Computed values

CoCuAl2 [No. 123]
functional: GGA-PBE
density ρ: 5.859 g cm⁻³
mean NN distance: 2.505 Å
cell parameter a: 2.887 Å
unit-cell edge length c: 6.001 Å
mean bond length between the Co site and its 8 nearest neighbours: 2.475 Å

SbTaC2 [P3m1]
functional: PBE+D3(BJ)
density ρ: 7.981 g cm⁻³
mean NN distance: 2.111 Å
cell parameter a: 3.423 Å
unit-cell edge length c: 20.10 Å
mean radius of the first coordination shell around the antimony site: 2.190 Å

HfMoTi2O8 [Cmmm]
functional: GGA-PBEsol
density ρ: 6.205 g cm⁻³
mean NN distance: 1.981 Å
cell parameter a: 6.612 Å
b-axis lattice constant: 6.659 Å
unit-cell edge length c: 6.055 Å
mean bond length between the Mo site and its 6 nearest neighbours: 1.991 Å

D022 VPt3 [I4/mmm]
functional: GGA-PBE
remark: not the ground state
density ρ: 17.67 g cm⁻³
mean NN distance: 2.747 Å
cell parameter a: 3.885 Å
unit-cell edge length c: 7.923 Å
mean bond length between the Pt site and its 12 nearest neighbours: 2.765 Å
measured: a = 3.846, c = 7.796 Å

PdPtS2 [No. 164]
functional: GGA-PBEsol
density ρ: 9.459 g cm⁻³
mean NN distance: 2.492 Å
cell parameter a: 3.618 Å
unit-cell edge length c: 5.663 Å
mean bond length between the S site and its 6 nearest neighbours: 2.525 Å

ordered Hf0.25Zr0.75N [No. 166]
functional: GGA-PBEsol
density ρ: 9.023 g cm⁻³
mean NN distance: 2.258 Å
cell parameter a: 3.208 Å
unit-cell edge length c: 31.48 Å
mean bond length between the Zr site and its 6 nearest neighbours: 2.281 Å

Sn2TiNbO6 [No. 123]
functional: GGA-PBEsol
density ρ: 6.307 g cm⁻³
mean NN distance: 2.116 Å
cell parameter a: 3.967 Å
unit-cell edge length c: 7.931 Å
mean bond length between the Sn site and its 12 nearest neighbours: 2.808 Å

Sr3PbF8 [No. 221]
functional: GGA-PBE
density ρ: 5.037 g cm⁻³
mean NN distance: 2.547 Å
cell parameter a: 5.897 Å
mean bond length between the Sr site and its 8 nearest neighbours: 2.544 Å

α-Fe
functional: GGA-PBEsol
remark: doubtful
density ρ: 8.583 g cm⁻³
measured: density = 7.87 g/cm³ (α, bcc, 298 K)

Mn2AlP2 [No. 65]
functional: GGA-PBE
density ρ: 4.154 g cm⁻³
mean NN distance: 2.410 Å
unit-cell edge length c: 2.709 Å
mean bond length between the P site and its 2 nearest neighbours: 2.377 Å

NbCd [No. 51]
functional: r²SCAN
density ρ: 8.939 g cm⁻³
mean NN distance: 2.814 Å
cell parameter a: 4.851 Å
b-axis lattice constant: 2.892 Å
unit-cell edge length c: 5.437 Å
mean bond length between the Cd site and its 12 nearest neighbours: 3.021 Å

NbSi5C6 [P3m1]
functional: GGA-PBEsol
density ρ: 3.865 g cm⁻³
mean NN distance: 1.907 Å
cell parameter a: 3.112 Å
unit-cell edge length c: 15.65 Å
mean bond length between the Nb site and its 4 nearest neighbours: 2.064 Å

In3PAs2 [No. 156]
functional: GGA-PBE
density ρ: 5.098 g cm⁻³
mean NN distance: 2.628 Å
cell parameter a: 4.320 Å
unit-cell edge length c: 10.59 Å
mean bond length between the In site and its 4 nearest neighbours: 2.646 Å

Al3As2Bi [No. 156]
functional: GGA-PBE
density ρ: 4.591 g cm⁻³
mean NN distance: 2.529 Å
cell parameter a: 4.209 Å
unit-cell edge length c: 10.37 Å
mean bond length between the Bi site and its 4 nearest neighbours: 2.693 Å

Sc2O2Te [No. 139]
functional: GGA-PBEsol
density ρ: 5.228 g cm⁻³
mean NN distance: 2.319 Å
cell parameter a: 3.689 Å
unit-cell edge length c: 11.65 Å
mean bond length between the Sc site and its 4 nearest neighbours: 2.086 Å

HfW5N6 [No. 12]
functional: GGA-PBEsol
density ρ: 15.34 g cm⁻³
mean NN distance: 2.083 Å
cell parameter a: 9.855 Å
b-axis lattice constant: 4.177 Å
unit-cell edge length c: 6.317 Å
β (conventional cell): 100.2 °

cubic perovskite NaNbO3
functional: GGA-PBE
density ρ: 4.337 g cm⁻³
mean NN distance: 2.151 Å
cell parameter a: 3.974 Å
shortest distance between niobium and a neighbouring atom: 1.987 Å
measured: a = 3.93 Å (phase I, cubic, approximate, high-temperature phase); NaNbO3 (lueshite, Pbcm): density = 4.44 g/cm³

ilmenite-type MgSiO3
functional: DFT-LDA
density ρ: 3.893 g cm⁻³
mean NN distance: 1.800 Å
cell parameter a: 4.701 Å
unit-cell edge length c: 13.43 Å
mean bond length between the Si site and its 6 nearest neighbours: 1.787 Å
measured: density = 3.8 g/cm³ (akimotoite), a = 4.744, c = 13.566 Å (akimotoite, 298 K)

WMn2Sn [Fm-3m], +2.4% biaxial strain in the (001) plane
functional: GGA-PBE
density ρ: 11.77 g cm⁻³
mean NN distance: 2.665 Å
shortest Mn nearest-neighbour distance: 2.665 Å
maximum distance from Mn to its first-shell neighbors: 2.665 Å
strain perpendicular to the (001) plane: -1.853 %

AgGaSeTe [I212121]
functional: DFT-LDA
density ρ: 6.121 g cm⁻³
mean NN distance: 2.509 Å
cell parameter a: 5.946 Å
b-axis lattice constant: 6.095 Å
unit-cell edge length c: 11.50 Å
mean bond length between the Ag site and its 4 nearest neighbours: 2.639 Å

fluorite-type CoSi2 [Fm-3m], +0.8% biaxial strain in the (110) plane
functional: DFT-LDA
density ρ: 5.131 g cm⁻³
mean NN distance: 2.291 Å
shortest Co nearest-neighbour distance: 2.291 Å
maximum distance from Co to its first-shell neighbors: 2.300 Å
strain perpendicular to the (110) plane: -0.723 %
measured: unstrained CoSi2 (cubic, Fm-3m): density = 4.95 g/cm³

cubic perovskite SrSnO3
functional: GGA-PBEsol
density ρ: 6.332 g cm⁻³
mean NN distance: 2.196 Å
cell parameter a: 4.055 Å
mean bond length between the Sn site and its 6 nearest neighbours: 2.028 Å
measured: SrSnO3 (perovskite, Pnma): density = 6.434 g/cm³ (from unit-cell volume)

ScInTe2Se [No. 10]
functional: GGA-PBEsol
density ρ: 6.178 g cm⁻³
mean NN distance: 2.828 Å
cell parameter a: 3.802 Å
b-axis lattice constant: 3.781 Å
unit-cell edge length c: 9.333 Å
β (conventional cell): 98.29 °

CdZnSi2O6 [R3]
functional: GGA-PBEsol
density ρ: 5.585 g cm⁻³
mean NN distance: 1.842 Å
cell parameter a: 4.841 Å
unit-cell edge length c: 14.50 Å
mean bond length between the Si site and its 6 nearest neighbours: 1.806 Å